First-principles data

- InNaY2Zn8 [Pmm2], uniaxial [001] strain of +1.6%: LDA mean density of states in a window of roughly ±0.4 eV centred on E_F 0.475 states/eV per atom
- defect chalcopyrite In2Te4Zn, under an applied pressure of 3 GPa: PBEsol theoretical band gap 0.80 eV; vs measured: In2Te4Zn (I-4) at ambient pressure: band gap 1.4 eV (roughly, a direct gap, at an unstated temperature, by optical absorption)
- beta-Si3N4 [P63/m], +1.6% biaxial strain in the (0001) plane, other dimensions held: GFN1-xTB (tight binding) E_strain 8.421 meV atom⁻¹, average in-plane normal stress (+ tensile, − compressive) 7.190 GPa
- InGaSeTe [R3m]: RPBE+D3 cell volume per atom 30.7 A^3/atom
- O6PbSnTi2 [P4mm], biaxial ε_∥ = +1.5%, (110) plane: LDA theoretical band gap 0.90 eV
- O8Si3Sn [C2/m], under an applied pressure of 6 GPa: PBEsol CBM effective mass 0.39 m₀
- MgO3Si [Cm]: PBE+D3 CBM effective mass 0.39 m₀
- AlLaO3 [P3m1]: HSE03 theoretical minimum direct energy gap 3.938 eV; vs measured: AlLaO3 (R-3c): band gap 5.6 eV (single crystal, optical measurement)